Pt₂CuGa [I4/mmm] | PET-OMAD-S (machine-learned potential) | stiffness matrix element C44: 78.15 GPa | Poisson's ratio (Voigt–Reuss–Hill average): 0.346 | aggregate compressional wave velocity V_P: 4.286 km s⁻¹ | transverse acoustic velocity v_T in polycrystalline form: 2.081 km s⁻¹ | Debye temperature Θ_D from the average sound velocity: 290.6 K
Pd₃HgO₆ [Cmmm], at the lattice parameters of Pd₃ZnO₆ | HISS | theoretical lowest direct bandgap: 2.032 eV
indium monosulfide (InS) [R3m] | PET-MAD-S 1.6+D3(BJ) (machine-learned potential) | volume per atom: 26.2 Å3/atom [experiment: InS (Pnnm): volume 23.29 Å³/atom (diffraction)]
Sr2IrBiO6 [P-1], on the lattice of Ba2IrBiO6 | GGA-PBEsol | average nearest-neighbor distance: 2.139 Å | average Sr-site bond length (12 nearest neighbors): 3.014 Å
PbZnSe₂ [R3m] | r2SCAN+rVV10 | volume per atom: 26.8 Å3/atom
SnSi₅ [Imm2], uniaxially strained by -4.5% along [001] | GGA-PBEsol | largest Sn–ligand distance in the first coordination shell: 2.577 Å | average transverse strain: 1.432 %
InGa4P4Sb [R3m], on the lattice of InGa4As4Sb | r2SCAN+rVV10 | density of states N(E) averaged over approximately E_F ± 0.2 eV: 0.081 states/eV per atom
TaSiGe [P3₂12] | BEEF-vdW | volume per atom: 15.5 Å3/atom
ordered Mg₀.₅Hg₀.₅S [Pmc2₁] | r²SCAN | electron effective mass: 0.20 m_e
rock-salt gallium(III) nitride | PET-OMAD-S (machine-learned potential) | shear modulus (VRH average): 154.5 GPa | polycrystalline Young's modulus (Hill): 383.4 GPa | ΔE relative to the WZ phase: 430.0 meV/atom | Poisson's ratio (Voigt–Reuss–Hill average): 0.241 | aggregate compressional wave velocity V_P: 7.827 km s⁻¹ | transverse acoustic velocity v_T in polycrystalline form: 4.573 km s⁻¹ [experiment: GaN (P63mc): shear modulus 123 GPa (isotropic average of measured elastic constants), Young's modulus 308 GPa (single crystal), longitudinal speed of sound 7.8 km/s (from the single-crystal elastic constants), transverse speed of sound 4.444 km/s (single crystal, average of measured single-crystal elastic constants); GaN (wurtzite, P63mc): Poisson's ratio 0.23]
ScPdCuGe₂ [I4̄m2], -1.2% biaxial strain parallel to (001) | GGA-PBEsol | volume per atom: 15.9 Å3/atom
PbHgBr₂I₂ [C2/m] | LDA | theoretical lowest direct bandgap: 1.466 eV